Calculated properties

With r2SCAN+rVV10, we obtain for MnCs₃Cl₅ (P6₃/mcm) a theoretical E_gap of 2.68 eV.

With r2SCAN+U, we obtain for Mo₂CeO₇ (P2₁/m) a theoretical E_gap of 0.26 eV.

Calculations on GaIrNbLi (F-43m) with DFT-HSE06 yield a theoretical E_gap of 1.00 eV.

Calculations on LiNaCl₂ (P4/nmm) with r2SCAN0 yield a theoretical E_gap of 7.34 eV.

With DFT-HSE06, we obtain for SrTiB₂O₆ (R-3c) a theoretical E_gap of 4.92 eV.

With DFT-HSE06, we obtain for Na3TlF6 (C2/m) a theoretical E_gap of 5.57 eV.

With HSEsol, we obtain for Ac₃SbSe₃ (R3c) a theoretical E_gap of 1.23 eV.

With DFT-HSE06, we obtain for MnCuAs (Pnma) a theoretical E_gap of 0.43 eV.

With r2SCANh, we obtain for dibarium ferrite (Ba₂Fe₂O₅) (C2) a theoretical E_gap of 3.57 eV.

With r2SCANh, we obtain for Li₃NaSiS₄ (Aea2) a theoretical E_gap of 4.91 eV.

Calculations on VHgCl₃ (P6₃/mmc) with r2SCAN+U yield a theoretical E_gap of 0.35 eV.

Calculations on Sr2YCu2NbO8 (P4/mmm) with DFT-r2SCAN yield a theoretical E_gap of 0.28 eV.

Calculations on LaTe3 (Cmcm) with r2SCAN+rVV10 yield a theoretical E_gap of 0.00 eV. Measurements on it find a band gap of 0 eV (a metal, no gap).

With DD-r2SCANH with spin-orbit coupling, we obtain for TaHf₂LuO₈ (P2) a theoretical E_gap of 6.29 eV.

Calculations on Al₂Rb₂Se₃S (C2/c) with HSEsol yield a theoretical E_gap of 3.86 eV.

Calculations on SnCsF₅ (P4/mmm) with DFT-HSE06 yield a theoretical E_gap of 7.11 eV.

With DFT-PBE, we obtain for Ca2Pt9Be4B2 (P6/mmm) a theoretical E_gap of 0.00 eV.

With DFT-HSE06, we obtain for FrCuNpTe3 (Cmmm) a theoretical E_gap of 1.03 eV.

Calculations on PbBaTl₂Se₄ (I222) with DFT-HSE06 yield a theoretical E_gap of 1.04 eV.

Calculations on NpSI (Pmmn) with r2SCAN+rVV10 yield a theoretical E_gap of 1.20 eV.

With DFT-PBE, we obtain for SnMn₂LiN (P4/mmm) a theoretical E_gap of 0.00 eV.

With DFT-HSE06, we obtain for zirconium oxysulfide (ZrOS) (P3m1) a theoretical E_gap of 2.56 eV.

Calculations on BeB₃O₅F (Pc) with an optimally tuned hybrid yield a theoretical E_gap of 11.86 eV.

Calculations on ScNaCs₂H₆ (Fm-3m) with DFT-HSE06 yield a theoretical E_gap of 4.22 eV.

With DFT-r2SCAN, we obtain for AlNbOs₂ (Fm-3m) a theoretical E_gap of 0.00 eV.

Calculations on CuAlBr4 (P-42c) with DFT-HSE06 yield a theoretical E_gap of 3.99 eV. Measurements on it find an optical gap of 4.39 eV (powder, diffuse reflectance onset).

With DFT-r2SCAN, we obtain for FeMn₂Nb₃B₃ (Cmcm) a theoretical E_gap of 0.00 eV.

With DFT-r2SCAN, we obtain for lead tin fluoride (PbSnF₄) (P4/mmm) a theoretical E_gap of 3.64 eV. Measurements on PbSnF4 (fluorite, Fm-3m) find a band gap of 3.5 eV (quenched to room temperature).

With DFT-r2SCAN, we obtain for YRu4Sn6 (I-42m) a theoretical E_gap of 0.00 eV.

With DFT-HSE06, we obtain for alpha-aluminum oxyhydroxide a theoretical E_gap of 7.68 eV.

Calculations on ZnRh₅KP₂ (P4/mmm) with DFT-r2SCAN yield a theoretical E_gap of 0.00 eV.

With DFT-HSE06, we obtain for AgNaS (P4₂22) a theoretical E_gap of 2.83 eV.